Benchmark for Ba(BrO3)2·H2O (C2/c)

### Density
| source | value | notes |
|---|---|---|
| r²SCAN+rVV10 | 4.07 g/cm³ | calculated |
| DFT-r2SCAN | 3.95 g/cm³ | calculated |
| lab | 3.99 g/cm³ | printed as specific gravity |
| lab | 3.95 g/cm³ | - |

### Formation energy
| source | value | notes |
|---|---|---|
| OFR2 | -0.83 eV/atom | calculated |
| MACE-MPA-0 (machine-learned potential) | -0.996 eV/atom | calculated |
| DFT-PBEsol | -0.921 eV/atom | calculated |
| DFT-r2SCAN | -0.826 eV/atom | calculated |
| r²SCAN+rVV10 | -0.874 eV/atom | calculated |
| DFT-HSE06 | -0.755 eV/atom | calculated |
| lab | -1003 kJ/mol for Ba(BrO3)2(H2O), or -0.8663 eV/atom | formation enthalpy, monoclinic |
| lab | -243.84 kcal/mol for Ba(BrO3)2(H2O), or -0.88116 eV/atom | formation enthalpy, 298 K |
| lab | -1050 kJ/mol for BaH2Br2O7, or -0.911 eV/atom | formation enthalpy, compiled standard thermodynamic table |